Computed values

Within PW91, delafossite PdCoO2 (remark: doubtful) is found to have a near-Fermi-level density of states (DOS, window half-width ≈ 0.2 eV) of 0.187 states/eV per atom.
Within DFT (PBEsol), a 2D sheet of NbWSe4 is found to have a work function Φ of 5.40 eV.
SiBr3 (space group C2/m, #12) (strained +3.38% in shear between [100] and [010]) was studied in r2SCAN+D3(BJ), where its calculated smallest direct gap equals 4.583 eV.
In experiments on LiZnPS4 (I-4), a = 5.738, c = 8.914 Å (diffraction). LiZnPS4 (space group I-4, #82) was studied in DFT (PBE), where its length of lattice vector a equals 5.817 Å, its c-axis length equals 9.089 Å, its ρ_calc equals 2.500 g/cm³, its average nearest-neighbour interatomic distance equals 2.164 Å, its d_min(S–first shell) equals 2.067 Å and its d_max from S to its first coordination shell equals 2.067 Å.
Within MACE-MPA-0 (machine-learned potential), WMoO6 (space group Cmm2, #35) (remark: without LO-TO splitting) is found to have a top zone-centre optical mode of 964 1/cm.
Within DFT (PBE), FeI3O9 (space group P63) (+2.4% uniaxial strain along [0001]) (remark: not the ground state) is found to have a ⟨ε⊥⟩ of -0.528 %.
In the lab, KCo2In9 (P6/mmm) at ambient pressure shows a volume of 23.63 Å³/atom (293 K, diffraction). Within vdW-DF, KCo2In9 (space group P6/mmm, #191) (at 2 GPa) is found to have a cell volume per atom of 25.0 Å³ per atom.
Within PET-MAD-S 1.6 (machine-learned potential), double perovskite LiLa2TaO6 (biaxial ε∥ = +1%, (001) plane) is found to have a cell volume per atom of 12.9 Å³ per atom.